[r2SCAN+rVV10] Li2S4SiZn (Pc): K0 = 49 GPa
[HSE06 with spin-orbit coupling where it matters, at 300 K] calcium zinc arsenide CaZn2As2 (P-3m1): hole density-of-states effective mass (HSE06) = 0.31 m0
[the study of a defect (r2SCAN+rVV10, against HSE06's band edges)] InSiAs (Imm2), interstitial Br: E_f(defect) at EF = (EV + EC)/2 for the most favorable chemical potentials = 2.66 eV, interstitial E_f at EF = Eg/2 (elemental chemical potential) = 1.49 eV
[r2SCAN] ErAgSn (P63mc): K0 = 81 GPa
[RPBE] magnesium cobalt silicide MgCoSi2 (Cmcm), (010) surface: nitrogen adsorption energy calculated with the RPBE functional = -0.61 eV
[HSE06] strontium hafnium zirconium oxide Sr24Hf5ZrO36 (P-3): calculated energy gap including spin-orbit interaction = 5.26 eV
[r2SCAN] intermetallic Dy2Cu12Ga5 (R-3m), (10-10) surface: γ_surf = 1.41 J/m²
[r2SCANh] La12O28Sb3Ta (C2/m): total magnetic moment per atom = 0.00 μ_B/atom
[G0W0 from HSE06] As2STe2 (R-3m), start: HSE06: minimum direct energy gap Eg from HSE06-based G₀W₀ = 1.06 eV, minimum direct gap minus fundamental gap (G0W0 on HSE06) = 0.08 eV
[r2SCAN] intermetallic YAu2 (I4/mmm): total magnetic moment per atom = 0.00 μ_B/atom
[r2SCAN] Nd3ZnN (Pm-3m): volume = 24.6 Å3/atom
[r2SCAN] gadolinium scandium nitride GdSc2N3 (P-3m1) (remark: the magnetic order is undecided): total magnetic moment per atom = 1.17 μ_B/atom
[PBEsol] lithium arsenide (P63/mmc): volume = 15.7 Å3/atom; vs experiment: volume 16.27 Å³/atom (diffraction)
[r2SCAN] barium yttrium bismuth oxide Ba2YBiO6 (C2/m): volume = 15.9 Å3/atom; vs experiment: Ba2YBiO6 (Fm-3m): volume 15.73 Å³/atom (diffraction)
[r2SCAN] Gd2I2Si (R-3m): formation enthalpy = -1.30 eV per atom
[r2SCAN, against HSE06's band edges] 2H-silicon carbide, Pd at the Si position (PdSi): donor depth below Ec = 1.99 eV, acceptor ionization energy = 1.68 eV, deepest defect level measured from the nearest band edge = 1.48 eV
[r2SCAN] intermetallic ErFe5Al7 (Imm2) (remark: 4f levels left out): calculated electronic band gap = 0.00 eV
[r2SCAN+rVV10] magnesium zinc telluride Mg3Zn2Te5 (I-4m2): total magnetic moment per atom = 0.00 μ_B/atom
[r2SCAN] copper magnesium indium selenide Cu2MgInSe4 (I-4): total magnetic moment per atom = 0.00 μ_B/atom
[r2SCAN+D4] As2GeSe4 (R-3m): interlayer sliding barrier = 1.70 meV Å⁻², energy barrier for interlayer sliding at the more resistant gap if two exist = 1.70 meV Å⁻²
[a learned potential (on structures that it relaxed and DFT didn't)] strontium titanium oxide Sr2Ti3O8 (C2/m), ion: Cu, by: interstitial, directions: 1: ML-potential diffusion barrier for interstitial copper along the most favourable path = 0.787 eV
[r2SCANh] Cd8Ge7P16Pb (I-4): total magnetic moment per atom = 0.00 μ_B/atom
[r2SCAN+rVV10] intermetallic PaOs3 (Pm-3m) (remark: with most of the surface rearranged): elongation of the crystal's equilibrium form = 1, degree of flatness of the equilibrium particle shape = 1, weighted surface energy of the Wulff shape = 2.474 J/m², E_form (5 nm NP) = 0.193 eV per atom, degree of sphericity of the equilibrium crystal habit = 0.98
[r2SCAN+rVV10] Ag2HgS2Se2Sn (C2), (110) surface: γ_surf = 0.42 J/m²
[r2SCAN+U] Ba16Mo8O48Sc7Zr (I4/mmm): D_calc = 6.21 g/cc, E_compound − E_competing phases = 1 meV per atom
[r2SCAN+U] magnesium vanadium oxide Mg8V5O16 (P1) (remark: the magnetic order is undecided): total magnetic moment per atom = 0.00 μ_B/atom
[r2SCAN+rVV10] potassium tantalum selenide K3TaSe4 (Pnma): total magnetic moment per atom = 0.00 μ_B/atom
[r2SCAN] osmium boride Os2B3 (P63/mmc): r2SCAN electron-phonon resistivity at room temperature in the lowest-resistivity direction = 7.85 uOhm cm, resistivity ratio of the least conductive to the most conductive direction at the r2SCAN level = 2.50, electrical resistivity due to phonon scattering at 77 K, calculated with Ziman's formula and the r2SCAN functional = 1.12 uOhm cm, temperature coefficient of the phonon-limited resistivity at room temperature in r2SCAN = 0.417 % per K, Drude momentum relaxation time at room temperature calculated with r²SCAN = 20.6 fs, Drude plasma frequency calculated with r2SCAN = 4.92 eV
[G0W0 from r2SCAN (with r2SCAN's spin-orbit coupling added)] AsMgPSn (Cc): calculated spin-orbit-corrected G0W0 minimum direct gap = 1.78 eV, calculated minimum direct gap minus fundamental gap from G0W0 with spin-orbit coupling = 0.00 eV
[the study of a defect in DD-RSH-CAM (with r2SCAN+rVV10's lattice and size correction)] bismuth indium gallium sulfide BiIn2GaS6 (P21/m), interstitial Pd atom (Pd_{i}): EC − ED (DD-RSH-CAM) = 1.74 eV, depth of the deepest CTL from the closest band edge (DD-RSH-CAM functional) = 1.28 eV
[r2SCAN] manganese cobalt germanide Mn5Co6Ge (P-3m1), (01-13) surface: γ_surf = 2.42 J/m²
[r2SCAN] intermetallic LaNi4In6 (I-42m): volume = 19.6 Å3/atom